Simulation summary

When trigonal Tm6MnSn2S14 in P3 is calculated with r2SCAN meta-GGA (remark: 4f moments left out; the magnetic order is undecided), the highest magnetic moment on any atom is 4.22 μB, the magnetization is 0.12 T and the energy by which FM order is favored over the best competing order is -3 meV per magnetic atom.
We ran r2SCAN meta-GGA on hexagonal TmMn2 in P6_3/mmc (remark: 4f moments left out) and found that its highest magnetic moment on any atom is 3.81 μB, its magnetization is 0.00 T, its magnitude of the spin polarization at the Fermi level is 0.00 % and its energy by which FM order is favored over the best competing order is -273 meV per magnetic atom. As measured, it has a saturation moment per atom of 1.76 μB (C14, magnetization).
When monoclinic HgCrTeO6 in C2/c is calculated with r2SCAN meta-GGA, the highest magnetic moment on any atom is 1.64 μB and the energy by which FM order is favored over the best competing order is -6 meV per magnetic atom.
We ran r2SCAN+U on monoclinic Ni4CoO8 in C2/m and found that its highest magnetic moment on any atom is 1.56 μB and its magnitude of the spin polarization at the Fermi level is 100 %.
We ran r2SCAN meta-GGA on hexagonal Hf6FeGa2 in P-62m and found that its highest magnetic moment on any atom is 1.31 μB, its magnetization is 0.00 T, its magnitude of the spin polarization at the Fermi level is 0.00 % and its energy by which FM order is favored over the best competing order is -14 meV per magnetic atom.
When monoclinic CaMn4O8 in P2_1/c is calculated with r2SCAN+U, the highest magnetic moment on any atom is 3.28 μB, the magnetization is 0.00 T and the energy by which FM order is favored over the best competing order is -11 meV per magnetic atom.
We ran r2SCAN+U on monoclinic Ni5O6 in C2/m (remark: the magnetic order is undecided) and found that its highest magnetic moment on any atom is 1.66 μB, its magnetization is 0.22 T and its energy by which FM order is favored over the best competing order is -46 meV per magnetic atom.
When Cr4GeS8 in F-43m is calculated with r2SCAN meta-GGA, the highest magnetic moment on any atom is 2.57 μB, the magnetization is 0.00 T and the energy by which FM order is favored over the best competing order is -18 meV per magnetic atom.
When thiospinel MnSc2S4 is calculated with r2SCAN meta-GGA, the highest magnetic moment on any atom is 4.23 μB, the magnetization is 0.00 T and the energy by which FM order is favored over the best competing order is -7 meV per magnetic atom. Measurements on MnSc2S4 (Fd-3m) find an ordered moment of 5.27 μB (cubic spinel, single crystal, for Mn, 1.38 K, single-crystal neutron diffraction refinement).
We ran r2SCAN meta-GGA on LiMnN2 in I-42d and found that its highest magnetic moment on any atom is 1.46 μB, its magnetization is 0.00 T, its magnitude of the spin polarization at the Fermi level is 0.00 % and its energy by which FM order is favored over the best competing order is -10 meV per magnetic atom.
When hexagonal Ce3Au2Bi2Sb in P6_3/mmc is calculated with r2SCAN+rVV10 (remark: the magnetic order is undecided), the highest magnetic moment on any atom is 1.08 μB, the magnetization is 0.05 T, the magnitude of the spin polarization at the Fermi level is 15 % and the energy by which FM order is favored over the best competing order is -28 meV per magnetic atom.
When Sc6OsO12 in R-3 is calculated with r2SCAN meta-GGA (remark: the magnetic order is undecided), the highest magnetic moment on any atom is 0.88 μB, the magnetization is 0.11 T and the energy by which FM order is favored over the best competing order is -2 meV per magnetic atom.
When monoclinic ZrTaO4 in P2_1/c is calculated with r2SCAN meta-GGA (remark: the magnetic order is undecided), the highest magnetic moment on any atom is 0.15 μB, the magnetization is 0.08 T, the magnitude of the spin polarization at the Fermi level is 31 % and the energy by which FM order is favored over the best competing order is 2 meV per magnetic atom.
We ran r2SCAN+U on trigonal LiMnVF6 in P321 and found that its highest magnetic moment on any atom is 4.25 μB, its magnetization is 0.48 T and its energy by which FM order is favored over the best competing order is -4 meV per magnetic atom.
We ran r2SCAN meta-GGA on ZnCr2Te4 in Fd-3m and found that its highest magnetic moment on any atom is 3.14 μB, its magnetization is 0.38 T, its magnitude of the spin polarization at the Fermi level is 71 % and its energy by which FM order is favored over the best competing order is 11 meV per magnetic atom.
When HfTa3C2 in P3m1 is calculated with r2SCAN meta-GGA (remark: the magnetic order is undecided), the highest magnetic moment on any atom is 0.04 μB, the magnetization is 0.04 T and the magnitude of the spin polarization at the Fermi level is 13 %.